Calculated properties

A15 V<sub>3</sub>Au, (001) biaxial strain, ε = +2.4% by HSE06 => volume per atom 15 Å³/atom; vs measured: unstrained V3Au (Pm-3m): volume = 15.57 Å³/atom (diffraction)
rhombohedral YCuSTe (R-3m, No. 166) by r2SCAN+D3(BJ) => volume per atom 23 Å³/atom
rhombohedral ZnCdC<sub>2</sub>N<sub>4</sub> (R-3m, No. 166), (1,1) superlattice by PBEsol => volume per atom 12 Å³/atom
rhombohedral Pb<sub>4</sub>CdS<sub>5</sub> (R-3m, No. 166) by r2SCAN => volume per atom 25 Å³/atom
NaRbO2 (Imm2) by MACE-MPA-0 (machine-learned potential) => volume per atom 20 Å³/atom
orthorhombic CaPdRuSi<sub>2</sub> (F222, No. 22) by PET-OMat-S (machine-learned potential) => volume per atom 17 Å³/atom
triclinic MgCdZnSe<sub>3</sub> (P1, No. 1) by r2SCAN => volume per atom 26 Å³/atom
tetragonal Nb<sub>2</sub>MoCo (P4/mmm, No. 123), [001] axis strained uniaxially by +1.2% by HSE06 => volume per atom 16 Å³/atom
rhombohedral Na<sub>2</sub>PbSnCl<sub>6</sub> (R3, No. 146) by PET-OMAD-S (machine-learned potential) => volume per atom 28 Å³/atom
tetragonal AuIn<sub>2</sub> (I4/mcm, No. 140) by TM => volume per atom 22 Å³/atom; vs measured: AuIn2 (Fm-3m): volume = 22.91 Å³/atom (diffraction)
La2Zr2BiPb (Imma) by r2SCAN => volume per atom 30 Å³/atom
BaIn2TeSe3 (C2) by PBEsol => volume per atom 32 Å³/atom
monoclinic RbKLiAs (P2<sub>1</sub>/m, No. 11) by rev-vdW-DF2 => volume per atom 32 Å³/atom
orthorhombic TiIr (Cmmm, No. 65), (001) biaxial strain, ε = -0.75% by PBEsol => volume per atom 14 Å³/atom; vs measured: unstrained TiIr (P4/mmm): volume = 14.74 Å³/atom (diffraction)
orthorhombic Ag<sub>3</sub>PS<sub>4</sub> (Pmn2<sub>1</sub>, No. 31), (001) biaxial strain, ε = +1% by CHGNet 0.3.0 (machine-learned potential) => volume per atom 22 Å³/atom; vs measured: unstrained Ag3PS4 (Pmn21): volume = 21.32 Å³/atom (diffraction)
ScInN2 (I41/amd), at 2.5 GPa by PET-MAD-S 1.6 (machine-learned potential) => volume per atom 12 Å³/atom